formula & symmetry & functional & elastic constant C44 [GPa] & Poisson's ratio (Hill average) & longitudinal speed of sound in a polycrystal [km/s] & transverse speed of sound in a polycrystal [km/s] & elastic Debye temperature [K] & observed \\
\hline
LaCoIn$_{2}$Bi & P4/mmm & PET-OMat-S (machine-learned potential) & 17.10 & 0.321 & 3.298 & 1.692 & 189.9 & - \\
rutile SnO2 & P42/mnm & HSE06 & 100.8 & 0.293 & 7.046 & 3.809 & 552.0 & C44 = 103.1 GPa (single crystal, 300 K), Poisson's ratio = 0.294 (rutile, 298 K, Hill average from single-crystal constants, ultrasonic pulse), longitudinal speed of sound = 7.14 km/s (rutile, polycrystal), transverse speed of sound = 3.84 km/s (rutile), Debye temperature = 563 K (rutile) \\